In4Se3 in Pnnm (temperature: 300) was studied in r²SCAN, where its κph ∥ c (300 K, BTE, r2SCAN) equals 1.07 W/m·K. In experiments on it, the thermal conductivity is 0.84 W/(m K) (polycrystal, 323 K, less the electrons' part, laser flash).
AlCNSi in R3m (temperature: 300, grain: 20) was studied in r²SCAN, where its κph ∥ c (300 K, BTE, r2SCAN) equals 220.38 W/m·K.